Q: What does HSE06 hybrid DFT give for Zn$_5$Se$_4$S in R3m?
A: The mean atomic volume is 22.5 Å3/atom.

Q: What does r2SCAN meta-GGA give for NbCoSi in Pnma?
A: The mean atomic volume is 13.2 Å3/atom.

Q: What does r2SCAN meta-GGA give for antiperovskite Mn$_3$ZnN in Pm$\bar{3}$m?
A: The mean atomic volume is 12.3 Å3/atom.
Experiment gives it a volume of 11.88 Å³/atom (diffraction).

Q: What does r2SCAN meta-GGA give for PbHfS$_3$ in Pnma?
A: The mean atomic volume is 24.3 Å3/atom.
Measurements on PbHfS3 (Pnma) find a volume of 23.40 Å³/atom (diffraction).

Task: estimate the r2SCAN meta-GGA result for chalcopyrite AuInTe$_2$.
Answer: mean atomic volume 33.4 Å3/atom

Task: estimate the r2SCAN meta-GGA result for InGa$_3$Te$_4$ in P6$_3$mc.
Answer: mean atomic volume 33.2 Å3/atom

Task: estimate the HSE06 hybrid DFT result for Rb2TiSi3O9 in P63/m.
Answer: mean atomic volume 13.8 Å3/atom
In experiments on it, the volume is 13.65 Å³/atom (diffraction).

Q: What does r2SCAN meta-GGA give for HfNb2C3 in I4/mmm?
A: The mean atomic volume is 11.6 Å3/atom.

Task: estimate the r2SCAN meta-GGA result for Sc$_5$Sb$_4$S in I4/mmm.
Answer: mean atomic volume 24.0 Å3/atom

Q: What does HSE06 hybrid DFT give for Li2TiF6 in P42/mnm?
A: The mean atomic volume is 10.8 Å3/atom.
Experiment gives Li2TiF6 (P42/mnm) a volume of 10.64 Å³/atom (diffraction).

Task: estimate the r2SCAN meta-GGA result for Mg2PN3 in Cmc21.
Answer: mean atomic volume 10.8 Å3/atom
Measurements on it find a volume of 10.87 Å³/atom (diffraction).

Task: estimate the r2SCAN+U result for In$_3$CrO$_6$ in R$\bar{3}$.
Answer: mean atomic volume 12.2 Å3/atom